Calculated properties

DFT-PBEsol predicts that Sr2Y in R-3m, No. 166 has a formation energy of 0.19 eV per atom.
DFT-r2SCAN gives In2Ga2As2PSb in Cmm2 a formation energy of -0.33 eV per atom.
PET-OMat-S (machine-learned potential) predicts that MnGa4 in Im-3m, No. 229 has a formation energy of -0.18 eV per atom.
PET-OMat-S (machine-learned potential) predicts that Rh3Pd3Zn3InGa2 in Cmm2, No. 35 has a formation energy of -0.54 eV per atom.
DFT (LDA) predicts that Zr6Si2P in P-62m (remark: doubtful: it includes the strain energy of another functional's geometry) has a formation energy of -0.93 eV per atom.
BEEF-vdW gives TaNb2Ru2N5 in P3m1, No. 156 a formation energy of -0.22 eV per atom.
DFT-r2SCAN gives GaHI in Immm a formation energy of -0.25 eV per atom.
vdW-DF-cx predicts that WPt2S2Se4 in P3m1, No. 156 has a formation energy of -0.40 eV per atom.
PET-OMAD-S+D3(BJ) (machine-learned potential) gives SrLaAuSTe2 in Cmcm, No. 63 a formation energy of -1.39 eV per atom.
DFT-PBEsol gives Mg2SnPbS2Se2 in Cm, No. 8 a formation energy of -0.88 eV per atom.
DFT-HSE06 predicts that Hf4CO3 in Pm-3m, No. 221 has a formation energy of -1.83 eV per atom.
DFT-HSE06 gives LaAgO3 in R-3c, No. 167 a formation energy of -1.55 eV per atom.
SevenNet-l3i5 (machine-learned potential) predicts that CaRhZn5 in P4/mmm, No. 123 has a formation energy of -0.25 eV per atom.
DFT-HSE06 gives LaCo2Ge2 in I4/mmm, No. 139 (remark: doubtful: it includes the strain energy of another functional's geometry) a formation energy of -0.42 eV per atom.
DFT (LDA) gives Lu2Ti2O7 in C2/m, No. 12 (remark: doubtful: it includes the strain energy of another functional's geometry) a formation energy of -3.61 eV per atom.
r2SCAN+D3(BJ) predicts that SnPtS2Te2 in P2/m has a formation energy of -0.43 eV per atom.
rSCAN predicts that YScIn2N4 in P4mm, No. 99 (remark: doubtful: it includes the strain energy of another functional's geometry) has a formation energy of -1.00 eV per atom.
DFT-r2SCAN gives MoAu3 in Pmmn, No. 59 (remark: doubtful) a formation energy of 0.32 eV per atom.
DFT-r2SCAN predicts that MgO in P6_3/m, No. 176 has a formation energy of -2.76 eV per atom. Experiment gives MgO (Fm-3m) a formation enthalpy of -601.7 kJ/mol (298 K, Kubaschewski thermochemical tables).
PBEsol+D3(BJ) gives β-Ga2O3 (remark: doubtful: it includes the strain energy of another functional's geometry) a formation energy of -1.92 eV per atom. In experiments on it, the formation enthalpy is -1089 kJ/mol, or -2.258 eV/atom (298 K, Kubaschewski thermochemical tables).
DFT-PBEsol predicts that CaPt3Si in I4mm, No. 107 has a formation energy of -0.92 eV per atom.
DFT-PBEsol gives Cs2K3ClI4 in Immm, No. 71 a formation energy of -1.70 eV per atom.
WC gives Mo5Si in Cmmm, No. 65 (remark: doubtful: it includes the strain energy of another functional's geometry) a formation energy of -0.07 eV per atom.
DFT-HSE06 predicts that Ta3PdZn2 in P4/mmm, No. 123 has a formation energy of -0.10 eV per atom.
DFT-PBEsol gives AgGaCl3Br in P1 a formation energy of -0.92 eV per atom.
DFT-HSE06 gives Ta2Nb3Ge in R-3m, No. 166 a formation energy of -0.08 eV per atom.
DFT-PBEsol gives PtNi2Ge4 in R-3m, No. 166 a formation energy of -0.35 eV per atom.
vdW-DF2 gives IrIn2 in C2/m, No. 12 a formation energy of -0.01 eV per atom.
PET-OMAD-S (machine-learned potential) gives YPd2Ge2 in I4/mmm a formation energy of -0.86 eV per atom.
rev-vdW-DF2 gives Co2Fe3 in C2/m, No. 12 (remark: doubtful: it includes the strain energy of another functional's geometry) a formation energy of 0.01 eV per atom.
rSCAN gives TaMoAsP in Imm2, No. 44 a formation energy of -0.66 eV per atom.
TPSS gives Ga2BiSbO8 in Immm (remark: doubtful: it includes the strain energy of another functional's geometry) a formation energy of -1.44 eV per atom.